Compound & Space group & System & experiment & Functional & Remark & Result \\
\hline
C4 Hf3 Mo1 & I4/mmm & - & - & PET-OMAD-S (machine-learned potential) & - & bulk modulus 248 GPa \\
As4 B1 Ga4 P1 & Imm2 & -1% equibiaxial strain in (100) & - & PBE0 & - & calculated direct gap E$_g$,dir 1.638 eV \\
O5 Pb2 Sc2 & C2/m & - & - & GGA-PBEsol & - & formation energy from the elements -2.4 eV/atom \\
Co1 Ru4 V5 & P4/mmm & - & - & r²SCAN & - & calculated E$_g$ 0.0 eV \\
K2 O7 Pb1 Sn2 Sr1 & P3 & - & - & HSE06+BSE & - & median optical excitation energy 7.109 eV \\
CsBrCl2 & P63/mmc & +3% biaxial strain in the (0001) plane, other dimensions held & - & HSE & doubtful & directional harmonic mean hole mass ⟨1/m$_h$*⟩⁻¹ 2.777 m_0 \\
Cd1 I2 & - & 2D sheet & - & r²SCAN & - & average nearest-neighbour interatomic distance 3.015 Å; thickness excluding van der Waals radii 3.434 Å; lattice parameter along the a axis 4.292 Å; average distance from the I site to its 3 nearest neighbors 3.015 Å \\
Hf1 Se4 Sr2 & P2$_1$/m & - & - & r²SCAN & - & calculated E$_g$ 2.5 eV \\
Ba1 O4 Tl2 & Cmcm & - & - & OFR2 & - & calculated E$_g$ 0.0 eV \\
TaCo & Pm-3m & -3% biaxial strain in the (001) plane & - & r²SCAN+SOC & not the ground state & calculated E$_g$ 0.0 eV \\
D019 Fe$_3$Ga & - & magnetic configuration: parallel & - & WC & - & net magnetic moment μ 1.5 μB per atom \\
Ge1 Li2 Pb1 Se4 & I$\bar{4}$2m & - & - & evGW@r²SCAN & - & calculated E$_g$ 2.1 eV \\
Ca2 Cr1 O4 & I4/mmm & AFM, alternating (101) planes & - & GGA-PBEsol & - & density 4.077 g/cm3; average nearest-neighbour interatomic distance 1.983 Å \\
Cd1 Pd7 & Fm$\bar{3}$m & +2.4% equibiaxial strain in (110) & - & PET-OMat-S (machine-learned potential) & - & strain energy E$_s$ 11.42 meV/atom; average in-plane stress (tensile positive) 4.827 GPa \\
Hf2 S2 Se4 Sn1 & P3m1 & under 1 GPa & - & GLLB-SC & - & directional harmonic mean hole mass ⟨1/m$_h$*⟩⁻¹ 0.312 m_0 \\
Co2 Nb1 Ni1 Si5 & P3m1 & +0.5% uniaxial strain parallel to [1$\bar{1}$00] & - & r²SCAN & - & lattice parameter along the a axis 3.840 Å; unit cell dimension c 9.516 Å; density 5.617 g/cm3; average nearest-neighbour interatomic distance 2.316 Å; min. Si–1NN distance 2.274 Å; distance from Si to its farthest first-shell neighbor 2.794 Å \\
Ba4 O2 Se1 Te1 & Amm2 & - & - & SG4 & - & conduction-band effective mass 0.40 m_0 \\
PbCdSnSe3 & Imm2 & - & - & PET-OMat-S (machine-learned potential) & - & V/N 27 Å³/atom \\
Ba7 Ga3 O2 & Cmmm & - & - & GGA-PBEsol & - & density 5.526 g/cm3; average nearest-neighbour interatomic distance 2.865 Å; lattice parameter along the a axis 5.281 Å; b lattice parameter 25.65 Å; unit cell dimension c 5.335 Å; average distance from the Ga site to its 12 nearest neighbors 3.685 Å \\
O8 Pd4 Sr1 & R$\bar{3}$m & -3% equibiaxial strain in (0001) & - & r²SCAN & - & V/N 15 Å³/atom \\
HfGe2SiO8 & Cmmm & - & - & AM05 & - & conduction-band effective mass 0.33 m_0 \\
Fe6 In1 Sb1 & P4/mmm & +1.2% equibiaxial strain in (001) & - & GGA-PBEsol & - & lattice parameter along the a axis 3.785 Å; unit cell dimension c 7.375 Å; density 8.983 g/cm3; average nearest-neighbour interatomic distance 2.640 Å; min. Fe–1NN distance 2.638 Å; distance from Fe to its farthest first-shell neighbor 2.677 Å \\
C5 Mo1 Si2 Ti2 & P3m1 & - & - & GGA-PBEsol & - & R at 589 nm 38.22 %; optical constant n at 589 nm 3.679; extinction coefficient κ (λ = 589 nm) 1.389; optical constant n at 193 nm 1.961; extinction coefficient κ (λ = 193 nm) 2.089 \\
O4 Ti1 Zn2 & I4/mmm & - & O4 Ti1 Zn2 (alloy, Fd-3m): formation enthalpy -1652 kJ/mol, or -2.446 eV/atom (298.15 K, critical compilation of thermochemical measurements) & GGA-PBEsol & - & formation energy from the elements -1.8 eV/atom \\
Pb1 S7 Se1 Zn7 & P3m1 & - & - & r²SCAN & - & density 4.725 g/cm3; average nearest-neighbour interatomic distance 2.375 Å; lattice parameter along the a axis 3.846 Å; unit cell dimension c 26.56 Å; average distance from the Pb site to its 4 nearest neighbors 2.877 Å \\
Al1 In2 Sb3 & Cmcm & - & - & SevenNet-l3i5 (machine-learned potential) & doubtful: it relaxed to a cell whose proportions differ from the given one's by over 8% & formation energy from the elements 0.0 eV/atom \\
1T-TaS$_2$ & - & -2.25% uniaxial strain parallel to [11$\bar{2}$0] & - & r²SCAN+D3(BJ) & - & mean transverse normal strain 0.484 % \\
Ag1 C1 S3 & R$\bar{3}$c & - & - & MACE-MPA-0 (machine-learned potential) & doubtful: it relaxed to a cell whose proportions differ from the given one's by over 8% & C44 6.65 GPa; Poisson's ratio (Voigt–Reuss–Hill average) 0.416; polycrystalline longitudinal sound velocity 3.848 km/s; transverse elastic wave velocity in the polycrystal 1.462 km/s; θ$_D$ from elastic constants 183.9 K \\
Rh2Pt2Cu3 & C2/m & - & - & HSE & - & calculated E$_g$ 0.0 eV \\
Co1 Mo7 & R$\bar{3}$m & - & - & PBEsol+DMFT & not the ground state & maximum long-time d-shell magnetic moment in the paramagnetic phase 1.127 μB; largest unscreened (instantaneous) d-shell local moment 1.777 μB; quasiparticle mass enhancement 1/Z 2.264 \\
Co6 Fe1 Ni1 & Cmmm & - & - & r²SCAN & - & polycrystalline longitudinal sound velocity 5.965 km/s; transverse elastic wave velocity in the polycrystal 3.037 km/s; θ$_D$ from elastic constants 456.8 K \\
Ba1 La1 Ni1 O6 Sb1 & Cm & - & - & HSE & - & calculated E$_g$ 3.9 eV \\